DFT results

## LaLuF$_{6}$ (P2/m, no. 10)
PET-MAD-S 1.6 (machine-learned potential) results
mean atomic volume: 15.7 Å^3/atom

## Ca2RuO4 (Cmce), +1.5% uniaxial strain along [010]
SevenNet-0 (machine-learned potential) results
strain-induced change in total energy: 0.660 meV/atom
tension-positive uniaxial stress: 1.095 GPa

## MoTaW2 (P4/mmm)
GGA-PBEsol results
directionally averaged resistivity–mean free path product: 9.906 10⁻¹⁶ Ω m²
resistivity–mean free path product in the basal plane: 10.02 10⁻¹⁶ Ω m²
ρ × λ parallel to the c axis: 9.691 10⁻¹⁶ Ω m²
isotropic Poisson ratio (VRH): 0.306
v$_{L}$ (polycrystal): 5.221 km s⁻¹
shear sound speed (polycrystalline): 2.761 km s⁻¹

## SrMgOTe (Cmcm)
GGA-PBE results
m$_{h}$* (harmonic average over directions): 0.517 m0

## Ni2AlSb (P4mm), +3% biaxial strain in the (100) plane
GGA-PBEsol results
electronic density of states near the Fermi level (within about 0.2 eV): 0.396 states/eV per atom
mean Fermi velocity ⟨v$_{F}$⟩: 4.877 10⁵ m/s

## TeMoO$_{6}$ (P4/mmm, no. 123)
PET-MAD-S 1.6 (machine-learned potential) results
mean atomic volume: 13.6 Å^3/atom

## BiAlO3 (R3m), +0.75% uniaxial strain along [11-20]
PET-OMat-S (machine-learned potential) results
mean atomic volume: 11.5 Å^3/atom

## HgCd3S3Te (Cm)
SevenNet-l3i5 (machine-learned potential) results
lowest zone-centre optic mode frequency (negative when imaginary): 24.68 cm-1

## Hg4SSe3 (P3m1)
GGA-PBEsol results
lowest zone-centre optic mode frequency (negative when imaginary): 19.52 cm-1

## HfNb$_{3}$S$_{8}$ (I$\bar{4}$2m, no. 121)
GGA-PBE results
mean atomic volume: 19.2 Å^3/atom

## AgAs2 (Pnnm)
MACE-MPA-0 (machine-learned potential) results
remark: doubtful: it relaxed to a cell whose proportions differ from the given one's by over 8%
mean atomic volume: 22.2 Å^3/atom

## SnGe$_{3}$Si$_{2}$N$_{8}$ (Pm, no. 6), strained +6.75% in shear between [001] and [010]
GGA-PBEsol results
average electron effective mass: 0.30 m0

## Pr$_{2}$MnRhO$_{6}$ (P2$_{1}$/c, no. 14)
PBE+U results
lattice parameter a: 5.562 Å
cell parameter along the b axis: 5.874 Å
c-axis length: 9.387 Å
β (conventional cell): 125.1 degrees

## Zn$_{2}$SSe (P3m1, no. 156), +1% (0001) biaxial strain
SevenNet-0 (machine-learned potential) results
mean atomic volume: 22.2 Å^3/atom

## RbNaLi$_{2}$Cl$_{6}$ (Pmm2, no. 25), pressure: 4.5 GPa
HSE results
computed energy band gap: 0.00 eV

## 4H-C, +0.8% axial strain in the [0001] direction
Tersoff (force field) results
mean atomic volume: 5.7 Å^3/atom
observed: unstrained C (Fd-3m): volume = 5.67 Å³/atom (313 K, diffraction)